When In3AlBr12 [#5] (biaxial ε_∥ = +0.8%, (100) plane) is calculated with sX-LDA, the calculated band gap is 3.46 eV.
When CO2 [#64] (P = 0.5 GPa) is calculated with SOGGA11, the average electron effective mass is 1.81 m0.
We ran Stillinger-Weber (force field) on wurtzite ZnTe [#186] (-1% [11-20] uniaxial strain) and found that its mean atomic volume is 28.3 Å^3/atom. In the lab, unstrained ZnTe (P63mc) shows a volume of 27.59 Å³/atom (diffraction).
When IrAl8 [I4/mmm] (-1.5% biaxial strain in the (110) plane) is calculated with r²SCAN, the DOS within ~0.2 eV of E_F is 0.408 states/eV per atom, the strain-induced change in total energy is 4.939 meV per atom and the average in-plane stress (tensile positive) is -3.745 GPa.
When ScCsS2 [#194] (P = 0.5 GPa) is calculated with DD-RSH-CAM, the calculated E_g (direct) is 4.183 eV.
We ran PBEsol on In3GaBN5 [R3m] and found that its mean atomic volume is 12.7 Å^3/atom.
When Co2SnSeS2 [#12] is calculated with r2SCAN+rVV10, the DOS within ~0.4 eV of E_F is 0.465 states/eV per atom.
When CS2 [Cmce] (at 3 GPa) is calculated with HISS (remark: doubtful), the average electron effective mass is 0.88 m0.
We ran PBEsol on Sr2Cu2CoO2Se2 [I4/mmm] and found that its total magnetic moment per atom is 0.24 μB/atom.
We ran r²SCAN on TaGe [#71] and found that its DOS within ~0.2 eV of E_F is 0.207 states/eV per atom, its mean Fermi speed is 4.256 10⁵ m/s and its relative energy E_rel (reference: P213 structure) is 70.46 meV per atom.
We ran rev-vdW-DF2 on TaS2 [R-3m] (+0.75% shear strain between [11-20] and [0001]) and found that its DOS within ~0.2 eV of E_F is 0.504 states/eV per atom, its mean Fermi speed is 5.192 10⁵ m/s, its strain-induced change in total energy is 0.031 meV per atom and its shear stress τ is 0.068 GPa.
When NaGeBiTe3 [P3m1] is calculated with PBEsol, the calculated E_g (direct) is 1.076 eV.
We ran HSE12s on Ta2CoAl4 [Cm] and found that its calculated band gap is 0.00 eV.
When CdGeZn2O4 [#10] is calculated with r²SCAN, the ρ_calc is 6.899 g/cm³, the mean nearest-neighbour (NN) spacing is 2.208 angstrom, the lattice parameter along the a axis is 5.466 angstrom, the unit cell dimension b is 3.170 angstrom, the unit-cell parameter c is 5.585 angstrom and the ∠(a, c) of the conventional cell is 109.2 °.
We ran HSE06 on Zn2Sb2O7 [#12] (+2.4% [001] uniaxial strain) and found that its distance from antimony to the furthest atom in its first coordination sphere is 2.009 angstrom and its average transverse strain is -0.746 %.
When NiAgCu2 [P2/m] is calculated with SOGGA, the DOS within ~0.2 eV of E_F is 0.517 states/eV per atom and the mean Fermi speed is 5.040 10⁵ m/s.
When TlSe-type InGaSe2 [I4/mcm] (started as P4/ncc) is calculated with PBEsol, the DOS within ~0.4 eV of E_F is 0.128 states/eV per atom and the relative energy E_rel (reference: I4/mcm structure) is -27.52 meV per atom.
When SnHf2Se6 [#12] (applied [010]–[100] shear of +3.6%) is calculated with mTASK, the calculated E_g (direct) is 1.650 eV.
When Ni2PtCoFe2 [#99] is calculated with HSE06, the calculated band gap is 0.00 eV.
When HoSCl [#59] (+0.75% [001] uniaxial strain) is calculated with rev-vdW-DF2 (remark: doubtful), the strain-induced change in total energy is -0.026 meV per atom.
We ran HSE06 on D019 Co3W [#194] (biaxial ε_∥ = -2.4%, (0001) plane) (remark: doubtful) and found that its mean atomic volume is 11.1 Å^3/atom. In experiments on unstrained Co3W (P63/mmc), the volume is 11.69 Å³/atom (diffraction).
We ran PBEsol on La3Pt3InGaSn [Pm] and found that its DOS within ~0.2 eV of E_F is 0.597 states/eV per atom.
When IrV3TiZr [#160] is calculated with HSE06, the heat of formation is -0.49 eV per atom.
When Ni2Cu2InBi [P-6m2] is calculated with PET-OMat-S (machine-learned potential), the mean atomic volume is 15.7 Å^3/atom.
We ran PBEsol+SOC on UAg2F6 [#189] (remark: doubtful) and found that its calculated band gap is 0.00 eV.
We ran LDA on IrKCs2O6 [#225] (remark: doubtful: it includes the strain energy of another functional's geometry) and found that its heat of formation is -1.35 eV per atom.
We ran MACE-MPA-0 (machine-learned potential) on Ti2Nb2CrN5 [R-3m] (R-3m order with 43% unlike pairs) and found that its Debye temperature from elastic constants is 657.9 K.
When AlLa2 [#62] is calculated with PBEsol, the heat of formation is -0.25 eV per atom.
When TaYN2O [#99] (P = 10 GPa) is calculated with TASK, the average electron effective mass is 0.24 m0.
When CuMn4Hf5 [#123] is calculated with LDA, the mean atomic volume is 14.9 Å^3/atom.
We ran r²SCAN on Zr4P3O [Cmmm] (+2.4% shear strain between [001] and [010]) and found that its DOS within ~0.2 eV of E_F is 0.520 states/eV per atom, its strain-induced change in total energy is 1.604 meV per atom and its shear stress τ is 1.274 GPa.
When Zn2Cs2AsP [#187] is calculated with SevenNet-0 (machine-learned potential), the mean atomic volume is 30.2 Å^3/atom.